DFT results

Measurements on unstrained KAsF6 (R-3) find a highest zone-centre phonon of 703 cm⁻¹ (powder, infrared absorption). When potassium hexafluoroarsenate (R-3, #148) (fixed KPF6 cell) is calculated with PBEsol (remark: without LO-TO splitting), the highest-frequency Γ mode without LO–TO splitting is 660 cm⁻¹.

When MgHf2In (Fm-3m) is calculated with PET-OMAD-S (machine-learned potential) (remark: without LO-TO splitting), the highest-frequency Γ mode without LO–TO splitting is 264 cm⁻¹.

When tetranickel nitride (Pm-3m, #221) (-1.2% biaxial strain parallel to (001)) is calculated with PBEsol (remark: without LO-TO splitting), the highest-frequency Γ mode without LO–TO splitting is 613 cm⁻¹.

When V3Cu5 (Amm2) is calculated with PET-OMat-S (machine-learned potential) (remark: without LO-TO splitting), the highest-frequency Γ mode without LO–TO splitting is 269 cm⁻¹.

When InAlB2P4 (Pmm2, #25) (at 2.5 GPa) is calculated with HSE06 (remark: without LO-TO splitting), the highest-frequency Γ mode without LO–TO splitting is 690 cm⁻¹.

When BaSr3O4 (Pm-3m, #221) (-1% biaxial strain parallel to (001)) is calculated with rigid-ion Morse (force field) (remark: without LO-TO splitting), the highest-frequency Γ mode without LO–TO splitting is 462 cm⁻¹.

When TiPtS3Te (P3m1, #156) (fixed ZrPtS3Te cell) is calculated with HSE06+D3(BJ) (remark: without LO-TO splitting), the highest-frequency Γ mode without LO–TO splitting is 332 cm⁻¹.

When Mg2HgSeTe2 (Cm) (on the lattice of Cd2HgSeTe2) is calculated with r2SCAN (remark: without LO-TO splitting), the highest-frequency Γ mode without LO–TO splitting is 261 cm⁻¹.